Calculated properties

MACE-MPA-0 (machine-learned potential) gives low-temperature 4H-MnO3Sr (remark: not the ground state) a volume of 12.3 Å³/atom. In the lab, MnO3Sr (P63/mmc) shows a volume of 11.64 Å³/atom (diffraction).

PBEsol gives Al3As2P3SbTl3 in P31m (under 8 GPa pressure) a lattice constant a of 6.975 Å, a lattice constant c of 6.622 Å, a density of 6.300 g/cm³, a mean distance to the nearest neighbour of 2.390 Å, a shortest distance from P to its first shell of neighbours of 2.303 Å and a longest distance from P to its first shell of neighbours of 2.499 Å.

PBEsol predicts that Cu4Ge2Zr3 in P-62m (uniaxial strain ∥ [1-100]: -1%) has a volume of 15.5 Å³/atom.

PET-OMat-S (machine-learned potential) predicts that Na3BiO4 in Cmmm (-0.8% biaxial strain in the (001) plane) (remark: without LO-TO splitting) has a highest zone-center phonon of 534 cm-1.

r2SCAN gives Ge4SeSnTe4 in Cm (+1% biaxial strain parallel to (010)) a volume of 28.6 Å³/atom.

PBEsol predicts that zinc-blende GeSi in F-43m has a shear modulus (Hill average) of 56.32 GPa, a Young's modulus (Hill average) of 137.4 GPa and an energy relative to the R3 structure of -4.79 meV/atom.

PBEsol predicts that SnGeO4 in Pmn21 has a formation energy of -1.74 eV/atom.

PBE gives rock-salt BrNa in Fm-3m a lattice constant a of 6.036 Å, a density of 3.107 g/cm³ and a mean distance to the nearest neighbour of 3.018 Å. Measurements on it find a = 5.977 Å (NaCl structure, 299 K) and a density of 3.205 g/cm³ (cubic, 290.65 K).

r²SCAN+D3(BJ) predicts that AlAuSeTe in Pmm2 (under 4 GPa pressure) has a volume of 22.4 Å³/atom.

PET-OMAD-S (machine-learned potential) predicts that Ga7AlN2As6 in R3 has a volume of 17.9 Å³/atom.

PBEsol predicts that Cd3Se4Zn in P3m1 has a formation energy of -0.56 eV/atom.

vdW-DF-cx predicts that fcc Ca in Fm-3m (at 8 GPa) has a volume of 30.5 Å³/atom. Experiment gives Ca (Fm-3m) at ambient pressure a volume of 43.63 Å³/atom (299 K, diffraction).

PW91 gives Cd4S2SeTe in Cm an electron effective mass of 0.07 m_e.

LDA gives CaTiB4C4 in P4/m (-3% biaxial strain in the (001) plane, other dimensions held) a density of states within about 0.2 eV of the Fermi level of 0.136 states/eV per atom.

PBEsol predicts that ilmenite NaBiO3 in R-3 (+3.6% shear strain between [11-20] and [1-100]) has an electron effective mass of 0.35 m_e.

LAK predicts that FeNiPdPt in Pmmm (+1.5% biaxial strain parallel to (010)) has a calculated band gap of 0.00 eV.

HSE06 predicts that a sheet of SnCrTe3 has a largest spin moment on one atom of 3.314 μB.

PBEsol gives a 2D slab of BiSbSc2Se4Te2 (isotropic in-plane strain of -2%) an electron effective mass of 0.87 m_e.

PBE+D3(BJ) gives MoS2Se2V in P3m1 (+2.4% biaxial strain parallel to (0001)) a largest spin moment on one atom of 0.750 μB, an energy relative to the unstrained cell of 14.02 meV/atom and a mean in-plane stress, positive in tension of 5.031 GPa.

PBE gives BaSrTi2O6 in Pm (+1.5% uniaxial strain along [010]) (remark: doubtful: the cells may differ in a second way, such as a distortion that only some of them made, so their differences needn't come from the stated change) an electron effective mass of 0.59 m_e.

PBE+D3(BJ) predicts that W4S3Se5 in P3m1 (+3% biaxial strain in the (0001) plane, other dimensions held) has an energy relative to the unstrained cell of 25.47 meV/atom and a mean in-plane stress, positive in tension of 6.997 GPa.

PBE+D3(BJ) gives Se4TiZr in P2/m (+0.75% biaxial strain parallel to (100)) a density of states within about 0.2 eV of the Fermi level of 0.206 states/eV per atom, an energy relative to the unstrained cell of 0.867 meV/atom and a mean in-plane stress, positive in tension of 0.939 GPa.

PBE gives gray tin (Sn) a density of 5.397 g/cm³, a mean distance to the nearest neighbour of 2.873 Å, a lattice constant a of 6.636 Å and a mean distance from the Sn site to its 4 nearest neighbours of 2.873 Å. In the lab, Sn (Fd-3m) shows a density of 5769 kg/m³ (α (grey tin), cubic) and a = 6.46 Å (diamond, gray tin).

PET-OMat-S (machine-learned potential) gives Al5As2InP4 in Cm a volume of 22.6 Å³/atom.

PBE predicts that GeSi5 in I-4m2 (-1.5% biaxial strain in the (001) plane) (remark: without LO-TO splitting) has a highest zone-center phonon of 498 cm-1.

LDA predicts that AuInPdSn in P3m1 has a density of states within about 0.2 eV of the Fermi level of 0.507 states/eV per atom and a mean Fermi velocity of 7.927 10⁵ m/s.

PET-MAD-S 1.6 (machine-learned potential) predicts that GeMoSi3V in Amm2 (remark: without LO-TO splitting) has a highest zone-center phonon of 378 cm-1.

WC gives tetragonal F2Pd a density of states within about 0.2 eV of the Fermi level of 0.769 states/eV per atom.

MACE-MPA-0+D3(BJ) (machine-learned potential) predicts that AgCl2Li in R-3m (uniaxial strain ∥ [0001]: +0.5%) (remark: without LO-TO splitting) has a highest zone-center phonon of 291 cm-1.

PBEsol predicts that BaO2Pb in R-3m has a bulk modulus of 46 GPa.

LDA gives mattagamite (CoTe2) a formation energy of -0.20 eV/atom. In experiments on it, the formation enthalpy is -19.5 kcal/mol (measured at 603-723 K, corrected to 298 K with estimated heat capacity change, emf cell).

rSCAN predicts that C2GeSn3 in P6_3mc has a density of states within about 0.4 eV of the Fermi level of 0.158 states/eV per atom.